Computed values

Au$_2$Ag$_2$SnSb [Pmm2]
functional: r2SCAN
N(E) within ~0.4 eV of E$_F$: 0.332 states/eV per atom

Ni2GeO4 [Fd-3m], +0.8% biaxial strain in the (001) plane
functional: PET-OMat-S (machine-learned potential)
volume: 10.3 Å^3/atom

W$_6$Co$_{16}$Ge$_6$Si [Fm-3m]
functional: PBE
formation enthalpy: -0.07 eV atom⁻¹

Hf$_2$W$_2$C$_3$ [R-3m], +1% uniaxial deformation along [0001]
functional: PBEsol
theoretical electronic band gap: 0.00 eV

ReWS$_3$Te [P3m1]
functional: MACE-MPA-0 (machine-learned potential)
remark: doubtful: it includes the strain energy of another functional's geometry
formation enthalpy: -0.34 eV atom⁻¹

2H-WSe2 [P63/mmc]
functional: r²SCAN+rVV10
remark: without LO-TO splitting
highest-frequency Γ mode without LO–TO splitting: 309 cm⁻¹
measured: highest zone-centre phonon 310 cm⁻¹ (resonant Raman scattering)

SrPbTi$_2$O$_6$ [I4mm], -1.5% uniaxial deformation along [001]
functional: PBEsol
volume: 12.0 Å^3/atom

Ge$_2$Ti$_2$Te$_5$ [P-3m1], +1% uniaxial deformation along [11-20]
functional: rev-vdW-DF2
average strain perpendicular to the loading direction: -0.293 %

LaAl$_3$C$_3$ [P6$_3$/mmc], under 3 GPa
functional: PBEsol
unit-cell edge length a: 3.449 Å
c-axis lattice parameter: 17.72 Å
calculated density: 4.654 g/cm^3
mean nearest-neighbor separation: 2.118 Å
minimum first-shell distance around C: 1.988 Å
maximum first-shell bond length around carbon: 2.099 Å

CoNi$_4$Si$_{10}$ [I4/m], -2% (001) biaxial strain
functional: r2SCAN
strain perpendicular to the (001) plane: 2.447 %

Li$_8$CoO$_6$ [P6$_3$cm], +1% uniaxial deformation along [0001]
functional: PBE
volume: 9.5 Å^3/atom

Sn$_2$GeSiN$_4$ [Pmc2$_1$]
functional: PBE+D3(BJ)
theoretical smallest valence-to-conduction band gap at the same k-point: 1.310 eV

WSTe, free-standing 2D crystal
functional: rev-vdW-DF2
remark: doubtful
EA: 4.63 eV

TiSSe, free-standing 2D crystal, uniaxial strain of +2.4% in the sheet plane, transverse to the shortest primitive vector
functional: PBEsol
in-plane transverse strain: -0.522 %

hexagonal molybdenum phosphide, -2% (10-10) biaxial strain
functional: vdW-DF-cx
volume: 14.1 Å^3/atom
measured: unstrained MoP (P-6m2): volume 14.35 Å³/atom (diffraction)

Ru$_4$GeSi$_3$ [R3]
functional: GW (G₀W₀@PBEsol)
remark: doubtful: the step to a band edge, which was taken from another method's bands, may not hold here
theoretical smallest valence-to-conduction band gap at the same k-point: 0.350 eV

TaNbO5 [Pmm2], +2% biaxial strain in the (100) plane, other dimensions held
functional: SevenNet-0 (machine-learned potential)
strain energy E$_s$: 11.45 meV per atom
mean biaxial stress (tension positive): 5.937 GPa

LiCrAsI [P3m1]
functional: PBEsol+U
theoretical electronic band gap: 0.00 eV

H2PbNi2As2O10 [C2/m], on the lattice of H2PbRu2As2O10
functional: r2SCAN
total magnetic moment per atom: 0.12 μB/atom

Fe$_6$CoNi [Amm2]
functional: PET-OMat-S (machine-learned potential)
Voigt–Reuss–Hill shear modulus: 76.70 GPa
Hill-averaged Young's modulus: 198.4 GPa
VRH Poisson's ratio: 0.293
longitudinal acoustic velocity (polycrystalline average): 5.668 km s⁻¹
isotropic aggregate V$_S$: 3.066 km s⁻¹
Debye temperature Θ$_D$ from the average sound velocity: 451.1 K

sodium thioarsenate [I-43m]
functional: MACE-MPA-0+D3(BJ) (machine-learned potential)
incompressibility: 31 GPa

TiWAl$_6$ [P4/mmm]
functional: PBEsol
incompressibility: 132 GPa

W$_2$S$_3$Te [Pmn2$_1$]
functional: LDA
conduction-band effective mass: 0.44 m_e

Ru$_2$CoNiSi$_8$ [R3m]
functional: r2SCAN
N(E) within ~0.4 eV of E$_F$: 0.333 states/eV per atom